Calculated properties

* Co-Ni-W compound CoNi3W8 (Pm-3m, No. 221): DFT-PBEsol D_calc 15.15 g cm⁻³, mean NN distance 2.469 angstrom, lattice parameter along the a axis 5.717 angstrom, average nearest-neighbor distance at the 4-coordinate W site 2.476 angstrom
* In3PAsBi (Pm, No. 6): DFT-PBE mean atomic volume 31.7 Å^3/atom
* Pb2Hg2SSe3 (Pm, No. 6): revPBE theoretical bandgap energy 0.46 eV
* indium gallium aluminum arsenide InGaAlAs3 (P3m1, No. 156): PET-OMat-S (machine-learned potential) shear modulus (VRH average) 32.17 GPa, E_Hill 81.18 GPa, elastic constant C11 104.4 GPa, elastic constant C12 34.56 GPa, elastic constant C13 29.69 GPa, elastic constant C33 114.5 GPa
* silver gallium carbide AgGaC (F-43m, No. 216): DFT-PBEsol (remark: doubtful) D_calc 7.739 g cm⁻³
* GeSe, free-standing 2D crystal: DFT-r2SCAN (remark: doubtful) EA 3.67 eV
* MoSeTe (P-6m2, No. 187): rVV10 frequency of the lowest Γ-point optical mode (negative values denote imaginary frequencies) 23.45 1/cm
* titanium cobalt silicide TiCoSi (P-62m, No. 189): DFT-PBE mean atomic volume 13.0 Å^3/atom
* manganese aluminum tin carbide Mn6AlSnC2 (P4/mmm, No. 123): rSCAN (remark: doubtful: it includes the strain energy of another functional's geometry) formation energy -0.02 eV per atom
* tungsten molybdenum sulfide WMoS4 (R3m, No. 160), -1.2% (0001) biaxial strain: DFT (LDA) hole effective mass (harmonic mean over directions) 0.686 mₑ
* barium lead titanium oxide BaPbTi2O6 (Pm, No. 6): DFT-PBEsol me* 0.81 mₑ
* ScAgSe2 (R3m): DFT-PBE mean atomic volume 24.3 Å^3/atom
* manganese iron silver germanide MnFeAgGe (F-43m, No. 216): DFT-PBE magnetization M 1.33 Bohr magnetons per atom
* α-cristobalite-like CO2, under 4 GPa: MACE-MPA-0 (machine-learned potential) mean atomic volume 7.8 Å^3/atom [experiment: CO2 (Pa-3) at ambient pressure: volume 14.82 Å³/atom (150 K, diffraction)]
* BAs (P63/mmc, No. 194): rev-vdW-DF2 (remark: doubtful) c lattice constant 7.327 angstrom
* ZrSnSSe3 (P3m1), +2.4% biaxial strain in the (0001) plane: rev-vdW-DF2 theoretical minimum direct band gap 0.967 eV
* magnesium lead oxide MgPbO2 (P4/nmm, No. 129), uniaxial [001] strain of -1.6%: HSE06@PBE theoretical bandgap energy 2.84 eV
* PbSnNb2O6 (P4/mmm), +2.4% biaxial strain in the (100) plane, other dimensions held: LAK electronic density of states near the Fermi level (within about 0.2 eV) 0.437 states/eV per atom
* molybdenum iron cobalt carbide Mo3Fe2CoC (Fd-3m, No. 227): DFT-PBE formation energy -0.04 eV per atom
* cubic perovskite SrCoO3 (Pm-3m, No. 221), -3% (001) biaxial strain: LDA+U electronic density of states near the Fermi level (within about 0.2 eV) 0.574 states/eV per atom, electron spin polarization in an energy window around EF -68.41 %, maximum atom-resolved spin moment 2.130 μB [experiment: unstrained SrCoO3 (cubic perovskite, Pm-3m): ordered moment 2.1 μB (polycrystal, for Co, electrochemical synthesis)]
* WTi3Si2Ge2 (Pm, No. 6): DFT-PBEsol electronic density of states near the Fermi level (within about 0.2 eV) 0.526 states/eV per atom
* cesium lithium lanthanum iodide Cs2LiLaI6 (Fm-3m, No. 225): PBE0@PBE (remark: doubtful: the result may have an error that comes from the set-up or the analysis) theoretical minimum direct band gap 7.038 eV
* GeSi3 (P-4m2), -1.5% biaxial strain in the (100) plane: DFT-PBE mean atomic volume 20.8 Å^3/atom
* titanium sulfide TiS2 (P-3m1, No. 164), -1.5% (0001) biaxial strain: DFT-PBEsol electronic density of states near the Fermi level (within about 0.2 eV) 0.218 states/eV per atom, ⟨vF⟩ 3.889 10⁵ m/s